{"compound": "Cs2HgO2", "space_group": "I4/mmm, no. 139", "system": "biaxial ε_∥ = -1%, (001) plane", "method": "PBE", "average volume per atom [Å3/atom]": 30, "measured": "unstrained Cs2HgO2 (I4/mmm): volume 27.46 Å³/atom (diffraction)"}
{"compound": "B2 IrAl", "system": "pressure: 8 GPa", "method": "MACE-MPA-0 (machine-learned potential)", "average volume per atom [Å3/atom]": 13}